{"compound": "Al₂SiO₅", "space_group": "#58", "system": "+4.5% uniaxial strain along [001], other dimensions held", "method": "MACE-MPA-0+D3(BJ) (machine-learned potential)", "E_strain [meV atom⁻¹]": 21.21, "uniaxial normal stress (compression negative) [GPa]": 13.44}
{"compound": "TiGa₃N₄", "space_group": "#221", "method": "GFN1-xTB (tight binding)", "volume per atom [Å^3/atom]": 10.0}
{"compound": "chalcopyrite AgInSe2", "space_group": "I-42d", "method": "r2SCAN+D3(BJ)", "volume per atom [Å^3/atom]": 27.6, "observed": "volume 27.27 Å³/atom (diffraction)"}
{"compound": "barium metatitanate", "space_group": "#221", "system": "on the lattice of BaPbO3", "method": "DFT (LDA)", "calculated bandgap [eV]": 1.30, "observed": "unstrained BaTiO3 (tetragonal perovskite): band gap 3.2 eV (approximate value)"}
{"compound": "Li₂SnPbI₆", "space_group": "#83", "method": "PET-OMAD-S (machine-learned potential)", "minimum optical phonon frequency ω_min at the Γ point (imaginary modes negative) [cm⁻¹]": -191.0}
{"compound": "GeSi3O8", "space_group": "Fmm2", "method": "DFT-r2SCAN", "remark": "doubtful", "orientationally averaged effective hole mass (harmonic average) [m0]": 1.643}
{"compound": "Au₃Cu₃Sn₂", "space_group": "#38", "method": "PET-OMat-S (machine-learned potential)", "enthalpy of formation [eV/atom]": -0.02}
{"compound": "cubic perovskite strontium tin oxide", "method": "DFT-PBEsol", "volume per atom [Å^3/atom]": 13.5, "observed": "SrSnO3 (Pnma): volume 13.07 Å³/atom (diffraction)"}